Simulation summary

| compound | space group | case | method | remark | result | measured |
|---|---|---|---|---|---|---|
| orthorhombic MgSiN2 | Pna21 | (0 1 0) facet, 13.0 Å film | PBE | - | computed band gap 2.96 eV | bulk MgSiN2 (Pna21): band gap = 5.6 eV (X-ray emission and absorption) |
| GeAs | - | two-dimensional (2D) nanosheet | PBEsol | - | ionization potential 5.21 eV | - |
| 2H-WTe2 | P63/mmc | sheet, 3 layers | HSE06@PBE | - | ionization potential 4.76 eV | - |
| TaTiB2 | R-3m | (10-10) facet, 5.6 Å film | AM05 | - | density of states within about 0.2 eV of the Fermi level 0.519 states/eV per atom | - |
| Zr4Se3S5 | P1 | - | PET-MAD-S 1.6 (machine-learned potential) | - | volume 22.2 Å³ per atom | - |
| MgZn5S6 | Cm | neutral S vacancy (site 1 of 6), 36-atom cell, from the pure elements | PBE | - | formation energy 3.69 eV | - |
| beta-Si3N4 | - | neutral nitrogen vacancy defect (site 1 of 2), 28-atom cell, Si-rich | PBEsol | - | formation energy 3.64 eV | - |
| BaPtSi3 | I4mm | calcium-on-barium substitution, 1 in 5 | r2SCAN | - | density of states within about 0.4 eV of the Fermi level 0.305 states/eV per atom | - |
| TiCuAl4 | P4/nmm | (1 0 0) facet, 4.0 Å film | PBE | - | mean distance to the nearest neighbour 2.528 Å; distance between the film's outermost nuclei 3.810 Å; shortest distance between two atoms 2.412 Å | - |
| Sn2S3Se | Pm | sheet, 1 layer | r²SCAN+rVV10 | - | hole mass (harmonic mean over directions) 0.467 m_e | - |
| HfCoSi | F-43m | (1 1 0) facet, 8.2 Å film | r²SCAN+rVV10 | - | computed band gap 0.00 eV | - |
| GeSi5N8 | I-4 | - | r2SCAN | - | computed widest gap near the Fermi level 4.139 eV; computed gap between filled and empty levels 4.139 eV | - |
| SnSiO4 | Cmmm | Bi substituting for Si, under +1.5% of biaxial strain in the (001) plane ({001} on the underlying tetragonal axes), 1 in 4 | PBEsol | - | lattice constant a 6.370 Å; lattice constant b 6.533 Å; lattice constant c 3.073 Å; mean distance from the doped site to its 6 nearest neighbours 2.186 Å; change in volume per atom 4.944 % | - |
| Pb4Te3S | Pm-3m | - | PET-MAD-S 1.6 (machine-learned potential) | doubtful: the cell and its end members may not have kept one structure | energy of mixing from PbS and PbTe in the Fm-3m structure 62.46 meV/atom | - |
| MgSiP2 | Pna21 | (010) surface, 12.1 Å film | r²SCAN+rVV10 | - | ionization potential 5.88 eV | - |
| Ta2NbN5 | Cmc21 | - | PBEsol | - | energy of mixing from Ta3N5 and Nb3N5 in the Cmcm structure -0.702 meV/atom; hole mass (harmonic mean over directions) 0.547 m_e | - |
| Lu2Si2O7 | C2/m | - | HSE06@PBE | - | computed smallest direct gap 6.667 eV | optical gap = 7.15 eV (10 K, exciton peak in synchrotron VUV luminescence excitation) |
| TiNbN2 | I41/amd | neutral niobium antisite on the titanium site, 32-atom cell, from the pure elements | r2SCAN | - | formation energy 1.65 eV | - |
| BAlNP | R3m | (11-20) facet, 4.7 Å film | PBEsol | - | mean distance to the nearest neighbour 1.687 Å; distance between the film's outermost nuclei 3.634 Å; shortest distance between two atoms 1.416 Å | - |
| MgSc | R-3m | - | PBEsol | - | lattice constant a 3.223 Å; lattice constant c 15.52 Å | - |
| VSe2 | P-3m1 | two-dimensional (2D) nanosheet, 1 layer | LDA | - | work function 5.31 eV | VSe2 (P-3m1): work function = 5 eV (film, 1 layer, 300 K, synchrotron photoemission) |
| GaAl | Pm | - | PW91 | doubtful | density of states within about 0.4 eV of the Fermi level 0.328 states/eV per atom | - |
| L12 Fe3Pd | - | (1 1 1) facet, 8.6 Å film | PBE | - | work function 4.70 eV | - |
| Zr4C3N | Pm-3m | - | PBEsol | - | density 6.895 g/cm³; mean distance to the nearest neighbour 2.320 Å; lattice constant a 4.641 Å; mean distance from N to its 6 nearest neighbours 2.320 Å; mean distance from C to its 6 nearest neighbours 2.320 Å | - |
| GeSc2Te4 | I-4m2 | (1 0 0) facet, 8.7 Å film | LDA | - | electron affinity 4.49 eV | - |
| CaF2-type CoSi2 | - | palladium-on-cobalt substitution, 1 in 8 | r2SCAN | doubtful: it includes the strain energy of another functional's geometry | substitution energy 0.60 eV | - |
| HfZrO4 | P-4m2 | neutral oxygen vacancy defect (next to 2 Hf), 24-atom cell, from the pure elements | AM05 | doubtful: it includes the strain energy of another functional's geometry | formation energy 6.14 eV | - |
| wurtzite CuCl | - | (11-20) facet, 3.7 Å film | PBE+D3(BJ) | - | ionization potential 4.80 eV | - |
| AlGaBN3 | Pm | - | PBE+D3(BJ) | - | computed band gap 2.67 eV | - |
| BaSrSnTiO6 | Pmm2 | - | PBE | - | static dielectric constant 39.9 | - |
| W2MoTaN4 | P3m1 | (11-20) facet, 5.8 Å film | PBE | - | density of states within about 0.2 eV of the Fermi level 0.550 states/eV per atom | - |
| PbSbS2Br | C2/m | (100) surface, 13.7 Å film | PBE0@PBE | - | electron affinity 3.81 eV | - |